Computed values

Within DFT-r2SCAN, the (10-11) surface of Sc5AgPb3 (P63/mcm) is found to have a surface energy of 1.1 J/m². MnBr3 (Fddd) was studied in r²SCAN+rVV10, where its magnetic moment equals 0.0 μB per atom. the MnAu5In(001) surface (Cm) was studied in DFT-r2SCAN, where its surface energy equals 0.9 J/m². FePt (P4/nmm) was studied in DFT-r2SCAN, where its magnetic moment equals 1.7 μB per atom. When FePt (P4/mmm) is measured, the net moment is 1.7 μB/atom. Within DFT-r2SCAN, MnAg3In2 (Pm) is found to have a volume of 19 Å³ per atom. Within r²SCAN+rVV10, a neutral vacant tungsten site (Va_W) in NaWS3 (P-1) is found to have a change of the net moment by a vacancy of 0.00 μB. Within DFT-r2SCAN, TlGd9O14 (R3m) is found to have a calculated band gap of 2.7 eV. Mg2BeZn3P4 (P-3m1) was studied in DFT-r2SCAN, where its density equals 3.79 g/cm³, its energy above competing phases equals 22 meV/atom and its cohesive energy equals 3.00 eV/atom.